{"formula": "Al2AsSb", "sg": "#160", "xc": "PET-OMAD-S (machine-learned potential)", "remark": "without LO-TO splitting", "ω_max(Γ) [1/cm]": 350}
{"formula": "YbMg2SbBi", "sg": "#156", "case": "-1.5% uniaxial strain along [0001]", "xc": "SevenNet-l3i5 (machine-learned potential)", "remark": "without LO-TO splitting", "ω_max(Γ) [1/cm]": 211}
{"formula": "KPb2PCl2", "sg": "#187", "case": "at 8 GPa", "xc": "PBE+D3(BJ)", "remark": "without LO-TO splitting", "ω_max(Γ) [1/cm]": 285}
{"formula": "α-LiAlO2", "case": "-1% uniaxial strain along [0001]", "xc": "RPBE", "remark": "without LO-TO splitting", "ω_max(Γ) [1/cm]": 696}
{"formula": "CdAl2SiO6", "sg": "P-6m2", "xc": "SevenNet-l3i5 (machine-learned potential)", "remark": "doubtful: it relaxed to a cell whose proportions differ from the given one's by over 8%; without LO-TO splitting", "ω_max(Γ) [1/cm]": 960}
{"formula": "Ba3HfSn2O9 (barium hafnium tin oxide)", "sg": "#123", "xc": "MACE-MPA-0 (machine-learned potential)", "remark": "without LO-TO splitting", "ω_max(Γ) [1/cm]": 667}
{"formula": "ScGaN2 (scandium gallium nitride)", "sg": "#160", "xc": "MACE-MPA-0 (machine-learned potential)", "remark": "without LO-TO splitting", "ω_max(Γ) [1/cm]": 561}
{"formula": "GaAl5N6 (gallium aluminum nitride)", "sg": "#187", "xc": "PET-OMat-S (machine-learned potential)", "remark": "without LO-TO splitting", "ω_max(Γ) [1/cm]": 719}
{"formula": "cubic antiperovskite Ca3SnO", "case": "+2.25% shear strain between [001] and [110]", "xc": "DFT (PBEsol)", "remark": "without LO-TO splitting", "ω_max(Γ) [1/cm]": 300}
{"formula": "ZrPtGe", "sg": "F-43m", "xc": "PET-OMat-S+D3(BJ) (machine-learned potential)", "remark": "without LO-TO splitting", "ω_max(Γ) [1/cm]": 212}
{"formula": "Ga2Ge2O7", "sg": "#227", "xc": "DFT (PBE)", "remark": "without LO-TO splitting", "ω_max(Γ) [1/cm]": 830}
{"formula": "chalcopyrite AgInSe2", "case": "+2% biaxial strain in the (001) plane", "measured": "unstrained AgInSe2 (I-42d): highest zone-centre phonon = 219 cm⁻¹ (single crystal, polarised far-infrared reflectivity at room temperature)", "xc": "DFT-LDA", "remark": "without LO-TO splitting", "ω_max(Γ) [1/cm]": 210}